Computed values

* KYGeS3 (space group P2_1/m): r2SCAN+rVV10 weighted surface energy of the Wulff shape 0.35 J m⁻², largest {hkl} Wulff area fraction 46 %, flatness of the Wulff polyhedron 1.75, elongation of the Wulff shape 1.28, Wulff shape sphericity Ψ 0.81, formation energy ΔE$_{f}$ for a 5 nm crystallite -1.459 eV/atom
* Ca12Mg6Sb4As2S9 (space group C2/m): r2SCAN+rVV10 enthalpy of formation -1.72 eV/atom
* silver nickelate (space group No. 12): r2SCAN atomic volume 11.3 Å³ per atom [experiment: AgNiO2 (R-3m): volume = 11.45 Å³/atom (diffraction)]
* TiZnSb (space group No. 129): r2SCAN (remark: the magnetic order is undecided) net spin moment 0.11 Bohr magnetons per atom